First-principles data

1. BiSb3Se2Te4, sheet, both in-plane lattice constants changed by +0.5%: HSE06@PBE calculated energy band gap 1.0 eV
2. SrAg4PbO4 in C2, +3% biaxial strain in the (010) plane: DFT-PBE calculated energy band gap 1.9 eV
3. ZrSe2 in #137: PBE+D3(BJ) calculated energy band gap 0.4 eV; vs expt.: ZrSe2 (phase not stated): band gap = 1.2 eV (single crystal, 298 K, indirect, E perpendicular to c, optical transmission)
4. Cs6ZnSnS6 in #8, +1.2% (100) biaxial strain: DFT-PBEsol calculated energy band gap 2.0 eV
5. LiTaO3 in P4/mbm: DFT (LDA) calculated energy band gap 2.4 eV; vs expt.: LiTaO3 (near-stoichiometric ferroelectric LiTaO3, R3c): optical gap = 4.7 eV (UV-visible-NIR absorption)
6. stannite Cu2MnSnS4 in #121, +1.5% biaxial (100) strain at constant perpendicular cell length: WC calculated energy band gap 0.0 eV; vs expt.: unstrained Cu2MnSnS4 (stannite, I-42m): band gap = 1.59 eV (direct)
7. In2CTe in #160, -1% (0001) biaxial strain: PBEsol+D3(BJ) calculated energy band gap 0.0 eV
8. Pb3SiO in #221, with the lattice vectors of Ba3SiO: DFT-PBE calculated energy band gap 0.0 eV
9. CdZnSe2 in #160: HSE06@PBE calculated energy band gap 1.4 eV; vs expt.: CdZnSe2 (alloy, F-43m): band gap = 2.1 eV (experimental value quoted from Adachi's 2009 compilation)
10. SrCa2F6 in #139, under uniaxial strain of +3% in the [100] direction, other dimensions fixed: DFT-PBEsol calculated energy band gap 6.8 eV
11. CuMg in Pm-3m, +2.25% shear strain between [001] and [110]: r2SCAN+D3(BJ) calculated energy band gap 0.0 eV
12. K2PtC2 in P-3m1, +4.5% biaxial strain in the (11-20) plane, other dimensions held: DFT-PBEsol calculated energy band gap 1.1 eV
13. Sr2HfSnO6 in #87, under uniaxial strain of -3% in the [110] direction, other dimensions fixed: PBE0@PBE calculated energy band gap 6.6 eV
14. HfSnGe2O8 in #119: PBE0@PBE calculated energy band gap 4.5 eV
15. Nb4Al3C6 in #194: DFT-PBE calculated energy band gap 0.0 eV
16. Mo2SeTe3 in #6, +2% (001) biaxial strain: r2SCAN+D3(BJ) calculated energy band gap 0.0 eV